Simulation summary

PBEsol+SOC predicts that FeCoPtPd in Pmmm has a magnetization M of 1.35 μ_B/atom.
r2SCAN+rVV10 predicts that MgLa₃O in Pmmm has a DOS within ~0.2 eV of EF of 0.941 states/eV per atom.
r²SCAN gives VIrCoNi in Pmmm (remark: doubtful) an atomic volume of 12.0 Å³/atom.
Measurements on CuV2O6 (P-1) find an ordered moment of 0.72 μB (for Cu, assuming one of two possible magnetic structures, extrapolated to 0 K, by neutron diffraction, on a powder). PBEsol gives copper metavanadate in P1̄ (-2.4% biaxial strain in (001), no Poisson relaxation) a largest local magnetic moment (spin contribution) of 0.557 μ_B, a strain energy of 6.801 meV per atom and a ⟨σ∥⟩ (tension positive) of -3.700 GPa.
r²SCAN gives Zn7S3Se4 in Imm2 (-1% biaxial strain in the (001) plane) a conduction-band effective mass of 0.15 m_0.
r²SCAN gives Ga₂BiSb in Pmm2 an atomic volume of 30.4 Å³/atom.
HSE06 predicts that Ir₃Co in I4/mmm (ε = +2% along [001], all other strain components zero) has a calculated energy gap of 0.00 eV.
PET-OMat-S (machine-learned potential) gives SrLa₂Ag₃Au₃ in P6̄2m an atomic volume of 25.4 Å³/atom.
HSE06 gives Sr3Ga2As4 in C2/c (+0.8% biaxial strain in the (100) plane) a longest Ga bond length in the first coordination shell of 2.556 Å and a strain component in the direction normal to (100) of -0.522 %.
MACE-MPA-0 (machine-learned potential) predicts that Sc3Mn2Pd in P4/mmm (remark: without LO-TO splitting) has a maximum zone-center phonon frequency (no LO-TO splitting) of 187 1/cm.
PBEsol predicts that NbMnNi₂ in I4/mmm has a B0 of 210 GPa.
MACE-MPA-0 (machine-learned potential) gives BaSrLuFeO₆ in F4̄3m a B0 of 121 GPa.
r²SCAN gives yttrium scandate in Pnma (ε = -3% along [001], all other strain components zero) a photon energy at which the absorption coefficient reaches 10 μm⁻¹ of 5.506 eV, a reflectivity at 589 nm of 12.94 %, an optical constant n at 589 nm of 2.123, an optical extinction coefficient at a wavelength of 589 nm of 0.000, an optical constant n at 193 nm of 2.883 and an optical extinction coefficient at a wavelength of 193 nm of 0.855.
HSE06 predicts that Mg₃Pd₄Ga₂ in P3̄m1 (ε_biax = +1.2% in the (0001) plane) has an atomic volume of 15.8 Å³/atom.
PBEsol predicts that hexagonal tungsten trioxide in P6/mmm (ε_biax = +2% in the (112̄0) plane) has a strain energy of 17.41 meV per atom and a ⟨σ∥⟩ (tension positive) of 9.251 GPa.
PBEsol gives Pd4CuIn in F-43m an atomic volume of 16.1 Å³/atom.